How well do first-principles methods describe ZrOsSi (Pnma)?

### Band gap
| source | value | notes |
|---|---|---|
| DFT (r2SCAN) | 0.00 eV | calculated |
| DFT (PBE) | 0.00 eV | calculated |
| lab | 0 eV | a metal, no gap |